First-principles data

Q: What does MACE-MPA-0+D3(BJ) (machine-learned potential) give for orthorhombic Ag1 C1 N1 O1 (space group No. 63) (-2% equibiaxial strain in (100))?
A: The volume is 15 Å³/atom.

Q: What does HSE12s give for tetragonal Cu1 In3 N2 S2 (space group No. 115)?
A: The volume is 18 Å³/atom.

Q: What does PET-OMat-S (machine-learned potential) give for NaCl-type strontium sulfide?
A: The volume is 28 Å³/atom.
Measurements on it find a volume of 27.14 Å³/atom (diffraction).

Q: What does rVV10 give for monoclinic Ga4 Ge4 S1 Te3 (space group No. 6)?
A: The volume is 28 Å³/atom.

Q: What does DFT-PBEsol give for tetragonal Ba1 Ca2 Pt1 Sr1 (space group No. 123)?
A: The volume is 39 Å³/atom.

Q: What does MACE-MPA-0 (machine-learned potential) give for tetragonal Au1 Cl4 K2 (space group No. 123)?
A: The volume is 32 Å³/atom.

Task: estimate the DFT (LDA) result for monoclinic Cl4 In1 K2 Rb1 (space group No. 10) (+0.75% equibiaxial strain in (001)).
Answer: volume 30 Å³/atom

Task: estimate the r2SCAN+D3(BJ)-ATM result for InAl4Sb5 (space group I-4m2) (-2.4% biaxial strain in the (001) plane).
Answer: volume 29 Å³/atom